Simulation summary

With SevenNet-0+D3(BJ) (machine-learned potential), we obtain for HfZrGe2O8 [Cm] a Voigt–Reuss–Hill shear modulus of 53.40 GPa, a Young's modulus (Voigt–Reuss–Hill average) of 145.4 GPa, an isotropic Poisson ratio (VRH) of 0.361, a polycrystalline longitudinal sound velocity of 6.393 km/s, a transverse elastic wave velocity in the polycrystal of 2.979 km/s and a θ$_D$ from elastic constants of 430.5 K.
Calculations on NiPt$_2$Co [P4/mmm, #123] with DFT (PBEsol) yield a V/N of 13 Å3/atom.
With r2SCAN+D3(BJ)-ATM, we obtain for ordered In$_2$Si$_{0.5}$Ge$_{1.5}$O$_7$ [R-3m, #166] a heat of formation of -2.0 eV/atom.
With SCAN, we obtain for MnIrO$_3$ [R-3, #148] (remark: not the ground state) an electronic DOS in a window of about ±0.2 eV centered on the Fermi energy of 0.768 states/eV per atom and a highest spin magnetic moment among all atomic sites of 4.097 μB.
Calculations on ordered Cd$_{0.2}$Hg$_{0.8}$Te [I-4m2, #119] with Stillinger-Weber (force field) yield a compression modulus of 42 GPa.
Calculations on Co$_2$ZnGe [Cmmm, #65] with HISS yield a theoretical energy gap of 0.0 eV.
Calculations on MgCd2Hg2Te5 [R3m] with BEEF-vdW yield a V/N of 37 Å3/atom.
Calculations on Zr$_6$CoIn$_2$ [P-62m, #189] with SevenNet-l3i5 (machine-learned potential) yield a V/N of 22 Å3/atom.
With SOGGA, we obtain for Sc$_5$C$_3$N [P6$_3$mc, #186] (remark: doubtful: differences from other cells or methods may come from unequal k-meshes, smearings or other settings; without LO-TO splitting) a highest optical phonon frequency at Γ of 633 1/cm.
Calculations on LuAgSSe [R-3m] (+3% biaxial strain in the (11-20) plane) with DFT (PBEsol) (remark: doubtful) yield an ε(0) of 25.
With MACE-MPA-0 (machine-learned potential), we obtain for K3Ag3Bi2 [R-3m] a Voigt–Reuss–Hill shear modulus of 8.68 GPa, a Young's modulus (Voigt–Reuss–Hill average) of 22.85 GPa, an elastic modulus C$_{11}$ of 34.42 GPa, an elastic modulus C$_{12}$ of 12.65 GPa, an elastic modulus C$_{13}$ of 13.42 GPa and an elastic modulus C$_{33}$ of 38.13 GPa.
With PET-OMat-S (machine-learned potential), we obtain for ordered Al$_{1.5}$Ga$_{0.5}$O$_3$ [Pc, #7] (-2% uniaxial strain parallel to [010]) a V/N of 9 Å3/atom.
With HSE06 hybrid DFT, we obtain for NbAu$_4$ [I4/m, #87] a heat of formation of 0.0 eV/atom.
With r2SCAN meta-GGA, we obtain for CaAl$_2$GaSi [I4mm, #107] (lattice parameters set to BaAl$_2$GaSi values) (remark: without LO-TO splitting) a highest optical phonon frequency at Γ of 289 1/cm.
Calculations on ordered GeS$_{0.5}$Se$_{0.5}$ [R-3m, #166] with AM05 (remark: without LO-TO splitting) yield a highest optical phonon frequency at Γ of 201 1/cm.
With PBEsol+DMFT, we obtain for AuNiO$_2$ [R-3m, #166] a largest paramagnetic-state d-shell local moment at long times of 1.609 μB, a max. instantaneous d moment of 1.755 μB and a m*/m$_{band}$ of 3.624.
Calculations on K2NiF4-type Ca$_2$SiO$_4$ [I4/mmm, #139] (under biaxial strain of -1% in the (100) plane) with DFT (PBEsol) yield an E(ε) − E(0) of 2.268 meV per atom and a half-trace of the in-plane stress tensor (compression negative) of -3.518 GPa.
With r2SCAN meta-GGA, we obtain for VTiSi [I4/mmm, #139] a heat of formation of -0.4 eV/atom.
With r2SCAN meta-GGA, we obtain for Al2NP [Pmc21] a V/N of 15 Å3/atom.
Calculations on HfPtPd$_2$ [P4/mmm, #123] with r2SCAN+rVV10 yield an electronic DOS in a window of about ±0.2 eV centered on the Fermi energy of 0.141 states/eV per atom.
With HSEsol, we obtain for CdGa2O4 [P-42m] a theoretical energy gap of 3.0 eV. As measured, CdGa2O4 (Fd-3m) has a band gap of 3.5 eV (powder, diffuse reflectance).
With HISS, we obtain for CuBC$_4$N$_4$ [P-43m, #215] (under biaxial strain of -1.2% in the (111) plane) a theoretical minimum vertical band gap of 5.617 eV.
Calculations on CaAl2S4 [P-42m] with PBEsol+D3(BJ) yield a heat of formation of -1.5 eV/atom.
With HSE06 hybrid DFT, we obtain for PdAu$_4$In [P-1, #2] an electronic DOS in a window of about ±0.4 eV centered on the Fermi energy of 0.265 states/eV per atom.
Calculations on VCo$_2$ [Immm, #71] (lattice parameters set to WCo$_2$ values) with DFT (PBEsol) (remark: without LO-TO splitting) yield a highest optical phonon frequency at Γ of 229 1/cm.
Calculations on Ru$_3$RhAl$_4$ [Cmmm, #65] with DFT (PBEsol) yield a heat of formation of -0.8 eV/atom.
With SevenNet-l3i5 (machine-learned potential), we obtain for Hf2WAl3 [R-3m] (remark: without LO-TO splitting) a highest optical phonon frequency at Γ of 502 1/cm.
Calculations on AgHg2InSe2S2 [Cm] with r2SCAN meta-GGA yield a heat of formation of -0.4 eV/atom.
Calculations on ordered Sn$_{0.5}$Ge$_{0.5}$Se$_{0.5}$Te$_{0.5}$ [P4mm, #99] with r2SCAN meta-GGA (remark: doubtful: the cell's symmetry or starting geometry may have kept it from a lower structure) yield a V/N of 28 Å3/atom.
With HSE06 hybrid DFT, we obtain for InAl5P6 [R3] (on the lattice of InGa5P6) (remark: without LO-TO splitting) a highest optical phonon frequency at Γ of 450 1/cm.
With HSE06 hybrid DFT, we obtain for NaLiZnO2 [P3m1] a theoretical energy gap of 3.4 eV.
With DFT (PBEsol), we obtain for TaAlRu$_4$ [F-43m, #216] a V/N of 15 Å3/atom.